| formula | symmetry | case | theory | remark | result | experiment |
|---|---|---|---|---|---|---|
| rhombohedral CdSe5Zn4 | R3m, rhombohedral | under biaxial strain of -2.25% in the (0001) plane, other dimensions fixed | Stillinger-Weber (force field) | - | energy relative to the unstrained cell 11.36 meV/atom; mean in-plane stress, positive in tension -3.464 GPa | - |
| hexagonal In3RhSc3Si2 | P-62m, hexagonal | - | PBEsol | doubtful | density of states within about 0.2 eV of the Fermi level 0.326 states/eV per atom | - |
| rhombohedral AlBPSb | R3m, rhombohedral | - | MN15-L | - | calculated smallest direct gap 1.898 eV | - |
| rhombohedral Hg2SeTe | R3m, rhombohedral | (11-20) biaxial strain, ε = +1.5% | r2SCAN | - | energy relative to the unstrained cell 3.008 meV/atom; mean in-plane stress, positive in tension 0.998 GPa | - |
| monoclinic BiSc3SeTe5 | Cm, monoclinic | (100) biaxial strain, ε = -2% | M05-2X | - | calculated smallest direct gap 3.518 eV | - |
| orthorhombic Au3Cu3Hf3Ti2Zr | Cmm2, orthorhombic | - | SevenNet-0 (machine-learned potential) | - | highest zone-centre vibration of the computed cell 204.2 cm⁻¹; energy of mixing from HfTiAuCu and HfZrAuCu in the P4mm structure 6.394 meV/atom | - |
| monoclinic CsF4KO2W | Cm, monoclinic | under biaxial strain of +3% in the (001) plane, other dimensions fixed | HSE06+BSE | - | binding energy of the lowest direct exciton 3.396 eV | - |
| trigonal BaBr6Ca2 | P-31m, trigonal | - | TASK | - | calculated smallest direct gap 6.878 eV | - |
| HfZrRu2Sb2 | P-4m2 | +1.2% uniaxial strain along [110] | PBEsol | without LO-TO splitting | highest zone-center phonon frequency 205 cm⁻¹ | - |
| rhombohedral Ag3AuSe2 | R32, rhombohedral | +2% strain along the [11-20] axis, no transverse cell relaxation | HSE06 | - | calculated band gap 0.64 eV | unstrained Ag3AuSe2 (I4132): band gap = 0.9 eV (powder, diffuse reflectance) |
| SrP | P-62m | - | HSE06 | - | calculated band gap 1.15 eV | - |
| monoclinic Cd2Cs4S3Se | Cm, monoclinic | - | r2SCAN | - | highest zone-centre vibration of the computed cell 267.9 cm⁻¹; energy of mixing from Cs2CdS2 and Cs2CdSe2 in the Ibam structure 1.656 meV/atom | - |